Simulation summary

We ran MACE-MPA-0 (machine-learned potential) on VCu2Zn [P4/mmm] (remark: without LO-TO splitting) and found that its highest phonon wavenumber at q = 0 (without LO–TO splitting) is 244 1/cm. We ran DFT-r2SCAN on Ag3Au3TaNbS8 [C222] and found that its atomic volume is 27 Å³ per atom. When Ca2In2S5 [P-3m1] (biaxial ε_∥ = +0.8%, (0001) plane) is calculated with vdW-DF2, the E(ε) − E(0) is 0.840 meV per atom and the mean in-plane stress (negative in compression) is 0.661 GPa. When Ba2ZrGeO6 [P4/mmm] is calculated with DFT-PBEsol, the polycrystalline shear modulus in the Voigt-Reuss-Hill approximation is 106.0 GPa, the E_VRH is 261.5 GPa, the elastic stiffness c11 is 301.3 GPa, the elastic stiffness c12 is 91.07 GPa and the elastic stiffness c13 is 93.61 GPa. We ran DFT-PBEsol on Sr2AsBr [R-3m] and found that its static dielectric constant κ is 13. We ran DFT-HSE06 on CaLaMg4 [Immm] and found that its K_0 is 28 GPa. When Ru3Al2Si [Cmmm] is calculated with SevenNet-l3i5 (machine-learned potential), the atomic volume is 13 Å³ per atom. We ran DFT-PBEsol on D019 WCo3 [P63/mmc] (+3% biaxial strain in the (10-10) plane, other dimensions held) and found that its near-Fermi-level density of states (DOS, window half-width ≈ 0.2 eV) is 0.737 states/eV per atom, its spin polarization ratio near the Fermi energy is -9.13 %, its largest local magnetic moment (spin contribution) is 0.399 Bohr magnetons, its E(ε) − E(0) is 41.61 meV per atom and its mean in-plane stress (negative in compression) is 18.71 GPa. When Ti3S3Se2Te [R3] (at 1 GPa) is calculated with vdW-DF-C09, the calculated bandgap is 0.0 eV. We ran DFT-PBEsol on ordered Na0.5Rb0.5BiSe2 [C2] (same cell size and shape as NaRbBi2S4) and found that its wavenumber of the lowest-lying optical phonon at the Brillouin zone centre (negative if imaginary) is 24.87 1/cm. When Mg2Y3Ag [P4/mmm] is calculated with r2SCAN+D3(BJ)-ATM, the near-Fermi-level density of states (DOS, window half-width ≈ 0.2 eV) is 0.887 states/eV per atom. When ordered AlAs0.8Sb0.2 [I-4m2] is calculated with DFT-r2SCAN, the effective mass of electrons is 0.35 m_0. When VHfTaC3 [Imm2] is calculated with DFT-PBEsol, the E_form is -0.7 eV atom⁻¹. We ran revPBE0 on TlZnRhI6 [P312] and found that its calculated direct gap E_g,dir is 2.975 eV, its polycrystalline shear modulus in the Voigt-Reuss-Hill approximation is 6.10 GPa, its E_VRH is 15.88 GPa, its elastic stiffness c11 is 32.88 GPa, its elastic stiffness c12 is 14.34 GPa and its elastic stiffness c13 is 6.88 GPa. We ran PET-OMat-S (machine-learned potential) on Cu2HgBrCl2I [P1] and found that its wavenumber of the lowest-lying optical phonon at the Brillouin zone centre (negative if imaginary) is 30.74 1/cm. When Ge3Pb5 [R3m] is calculated with DFT (LDA), the wavenumber of the lowest-lying optical phonon at the Brillouin zone centre (negative if imaginary) is 18.86 1/cm. When Ta5NbN6 [I4/mmm] is calculated with PET-OMAD-S (machine-learned potential), the E_form is -0.9 eV atom⁻¹. We ran SCAN+rVV10 on BeMg3Te4 [Cm] (-1% [010] uniaxial strain) and found that its atomic volume is 30 Å³ per atom. We ran DFT-r2SCAN on MnAl2Pd9 [P-3m1] and found that its near-Fermi-level density of states (DOS, window half-width ≈ 0.4 eV) is 0.727 states/eV per atom, its spin polarization ratio near the Fermi energy is 0.73 %, its highest Γ-point phonon frequency of the simulation cell is 240.9 1/cm and its largest local magnetic moment (spin contribution) is 4.250 Bohr magnetons. We ran DFT-r2SCAN on YAl2GaN4 [Pmm2] and found that its orientationally averaged effective hole mass (harmonic average) is 1.558 m_0. We ran CHGNet 0.3.0 (machine-learned potential) on CaAlGa3O7 [P1] (-1% [010] uniaxial strain) and found that its wavenumber of the lowest-lying optical phonon at the Brillouin zone centre (negative if imaginary) is 75.28 1/cm. We ran DFT-PBEsol on TiCr3Al2 [P4/mmm] and found that its atomic volume is 14 Å³ per atom. We ran optB86b-vdW on thortveitite-type Sc2Ge2O7 [C2/m] (remark: doubtful: it includes the strain energy of another functional's geometry) and found that its E_form is -2.7 eV atom⁻¹. When Ca3SeTe2 [Immm] is calculated with vdW-DF3-opt2, the atomic volume is 30 Å³ per atom. We ran DFT-r2SCAN on 3C-silver (uniaxial [110] strain of +2%, laterally clamped) and found that its near-Fermi-level density of states (DOS, window half-width ≈ 0.2 eV) is 0.261 states/eV per atom, its average Fermi velocity is 14.63 10⁵ m/s, its isotropically averaged Drude plasma energy is 9.273 eV, its bulk resistivity × MFP, directional mean is 8.586 10⁻¹⁶ Ω m², its E(ε) − E(0) is 3.007 meV per atom and its longitudinal stress in uniaxial tension (+) or compression (−) is 2.839 GPa. Experimentally, unstrained Ag (Fm-3m) has a plasma energy of 9.01 eV (Drude fit by eye to infrared optical constants). We ran DFT-PBEsol on Li2PbSnCl6 [R3] and found that its E_form is -1.4 eV atom⁻¹. When ScBiO3 [Cc] is calculated with PBE0, the calculated direct gap E_g,dir is 4.941 eV. When Zn2PbSeS3 [Cm] is calculated with DFT-HSE06, the calculated bandgap is 1.5 eV. We ran DFT-r2SCAN on Sc2Ni2Sn [Cmmm] and found that its atomic volume is 17 Å³ per atom. In experiments on Sc2Ni2Sn (P4/mbm), the volume is 17.00 Å³/atom (diffraction). We ran DFT-r2SCAN on MnCo2Sn [Fm-3m] (+1.5% uniaxial strain along [110]) and found that its wavenumber of the lowest-lying optical phonon at the Brillouin zone centre (negative if imaginary) is 199.1 1/cm. When Al5InAs6 [P-31m] (uniaxial [1-100] strain of -3%, laterally clamped) is calculated with PET-OMat-S (machine-learned potential) (remark: without LO-TO splitting), the highest phonon wavenumber at q = 0 (without LO–TO splitting) is 291 1/cm. When ordered In2Se0.5S2.5 [Cm] is calculated with RS-DDH, the calculated bandgap is 1.8 eV.